Simulation summary

r²SCAN predicts that orthorhombic CrIrSi2 (chromium iridium silicide) [Pmn21] has a mean atomic volume of 13.8 A^3/atom.
r2SCAN+rVV10 predicts that rhombohedral CoGaSe3 (cobalt gallium selenide) [R-3m] has a mean atomic volume of 19.2 A^3/atom.
r2SCAN+rVV10 predicts that Ni2TeS [P4/nmm] has a mean atomic volume of 18.3 A^3/atom.
r2SCAN+U gives CuMgFeO3 [P21/c] a mean atomic volume of 10.8 A^3/atom.
r2SCAN+U gives orthorhombic Na3CrO4 (sodium chromium oxide) [Pmn21] a mean atomic volume of 14.6 A^3/atom.
r2SCAN+U predicts that Ba2TiF6 [P21] has a mean atomic volume of 17.4 A^3/atom.
r2SCAN+rVV10 gives triclinic BeAl2Ge2As4 [P1] a mean atomic volume of 21.4 A^3/atom.
r²SCAN predicts that rhombohedral SrTi2H6 (strontium titanium hydride) [R-3m] has a mean atomic volume of 9.5 A^3/atom.
r2SCAN+D4 gives rhombohedral As2TeSe2 [R3m] a mean atomic volume of 24.9 A^3/atom.
r²SCAN predicts that Gd2Mg2O5 [P-3m1] has a mean atomic volume of 13.1 A^3/atom.
r2SCAN+rVV10 predicts that trigonal MoP2S2 [P-3m1] has a mean atomic volume of 19.3 A^3/atom.
When BPS4 (I222) is measured, the volume is 22.15 Å³/atom (diffraction). rev-vdW-DF2 gives tetragonal BPS4 [P-42c] a mean atomic volume of 21.0 A^3/atom.
r2SCAN+rVV10 predicts that AgSn4As3 [P-43m] has a mean atomic volume of 30.1 A^3/atom.
When Te (P3121) is measured, the volume is 33.77 Å³/atom (diffraction). r2SCAN+rVV10 predicts that trigonal Te has a mean atomic volume of 34.2 A^3/atom.
r²SCAN gives tetragonal BaCo2AsP [I4mm] a mean atomic volume of 18.7 A^3/atom.
r²SCAN predicts that orthorhombic Ca2TaO4 (calcium tantalum oxide) [Pnnm] (no spin) has a mean atomic volume of 12.6 A^3/atom.
In experiments on GeTe (Fm-3m), the volume is 27.27 Å³/atom (diffraction). vdW-DF-cx predicts that rhombohedral GeTe [R3m] has a mean atomic volume of 28.3 A^3/atom.
r2SCAN+rVV10 predicts that triclinic NiFe2Se3 (nickel iron selenide) [P-1] has a mean atomic volume of 19.6 A^3/atom.
r²SCAN predicts that tetragonal Sc-Fe-Sn compound ScFe2Sn [I4/mmm] has a mean atomic volume of 16.1 A^3/atom.
r²SCAN predicts that monoclinic ZrB8 (zirconium boride) [Cm] has a mean atomic volume of 8.2 A^3/atom.
r2SCAN+rVV10 gives cubic K16LiMgV8Mn6H48 [Fm-3m] a mean atomic volume of 11.9 A^3/atom.
r²SCAN gives monoclinic Sr2YSnN3 (strontium yttrium tin nitride) [P21/m] a mean atomic volume of 19.0 A^3/atom.
r²SCAN predicts that monoclinic Gd2MoO5 (gadolinium molybdenum oxide) [C2/m] has a mean atomic volume of 13.6 A^3/atom.
r²SCAN predicts that triclinic Ta3O4N [P-1] has a mean atomic volume of 12.1 A^3/atom.